V2NiRh (Cmcm)
functional: MACE-MPA-0 (machine-learned potential)
ΔEf: -0.25 eV/atom

monoclinic Ta5Ru (C2/m)
functional: BEEF-vdW
remark: doubtful: it includes the strain energy of another functional's geometry
ΔEf: -0.20 eV/atom

C4H7BrINS2 (Cc)
functional: GGA-PBEsol
ΔEf: -0.17 eV/atom

orthorhombic CdZnSSe (Pmm2)
functional: SevenNet-l3i5 (machine-learned potential)
ΔEf: -0.69 eV/atom

Mg3Hg3Se5Te (P3m1)
functional: GGA-PBEsol
ΔEf: -0.67 eV/atom

D022 ZrAl3 (I4/mmm)
functional: HSE
ΔEf: -0.53 eV/atom
experiment: ZrAl3 (D023 tetragonal (tI16), I4/mmm): formation enthalpy -206.4 kJ/mol (298 K, solution calorimetry in liquid Al)

B4NP2As (Pm)
functional: r²SCAN
ΔEf: -0.23 eV/atom

tetragonal Ag5Li4 (I4/mmm)
functional: r²SCAN
ΔEf: -0.04 eV/atom

cubic TaW2Pt (Fm-3m)
functional: LDA
remark: doubtful: it includes the strain energy of another functional's geometry
ΔEf: 0.18 eV/atom

monoclinic Al4S3Se2Te (Cm)
functional: r2SCAN+D3(BJ)
remark: doubtful: it includes the strain energy of another functional's geometry
ΔEf: -0.94 eV/atom

Hf2TiS6 (P-31m)
functional: r2SCAN+rVV10
ΔEf: -1.77 eV/atom

Na2AuGaF6 (C2/m)
functional: LDA
ΔEf: -2.57 eV/atom

trigonal InGa2Al3N6 (P3m1)
functional: r²SCAN
ΔEf: -1.03 eV/atom

monoclinic Rb4RuO4 (C2/m)
functional: r²SCAN
ΔEf: -1.39 eV/atom

post-aragonite calcium carbonate
functional: GGA-PBEsol
ΔEf: -2.22 eV/atom
experiment: CaCO3 (R-3c): formation enthalpy -1207.6 kJ/mol (298 K)

orthorhombic La2GaAl4Si (Amm2)
functional: r²SCAN
ΔEf: -0.53 eV/atom